Computed values

At the r²SCAN+D3(BJ) level, MoMgSr2O6 (I4/m, #87) (under uniaxial strain of +1.2% in the [100] direction) shows an average volume per atom of 12 Å³/atom. Experimentally, unstrained MoMgSr2O6 (P-1) has a volume of 12.27 Å³/atom (diffraction). According to PET-OMAD-S (machine-learned potential), Na2H2OS (Pm, #6) has an average volume per atom of 14 Å³/atom.